At the r2SCAN+rVV10 level, cubic GdBe$_{2}$ [Fd$\bar{3}$m, #227] shows a volume of 15.2 Å³/atom.
According to r²SCAN, monoclinic TcMnSb [Cm, #8] has a volume of 18.4 Å³/atom.
At the r2SCAN+U+rVV10 level, tetragonal MnFeF$_{4}$ [I4$_{1}$md, #109] shows a volume of 12.6 Å³/atom.
According to r²SCAN, orthorhombic CaScSiB$_{7}$ [Pmc2$_{1}$, #26] has a volume of 11.0 Å³/atom.
At the r2SCAN+D4 level, monoclinic GeSeS [Pm, #6] shows a volume of 24.7 Å³/atom.
At the r2SCAN+rVV10 level, triclinic (PH$_{2}$Cl)(PCl$_{3}$)(POCl$_{3}$)·H$_{2}$O [P1, #1] shows a volume of 22.0 Å³/atom.
At the r2SCAN+U level, tetragonal CoO$_{2}$ (cobalt dioxide) [I$\bar{4}$2d, #122] shows a volume of 19.0 Å³/atom. Experimentally, CoO2 (Cm) has a volume of 10.12 Å³/atom (diffraction).
According to r2SCAN+rVV10, RbAuBr3 [I4/mmm] has a volume of 32.3 Å³/atom. As measured, RbAuBr3 (C2/m) has a volume of 33.93 Å³/atom (diffraction).
At the r2SCAN+rVV10 level, LiMnFeO4 [Imma] shows a volume of 9.5 Å³/atom.
At the r2SCAN+D4 level, triclinic Zn$_{2}$(PO$_{4}$)(OH) (zinc hydroxyphosphate) [P$\bar{1}$, #2] shows a volume of 10.6 Å³/atom. Measurements on it find a volume of 10.82 Å³/atom (diffraction).
According to r2SCAN+rVV10, orthorhombic K$_{2}$NbRhP$_{2}$ [Ibam, #72] has a volume of 22.4 Å³/atom.
At the r2SCANh level, monoclinic HfTi$_{2}$O$_{6}$ [C2/m, #12] shows a volume of 10.2 Å³/atom.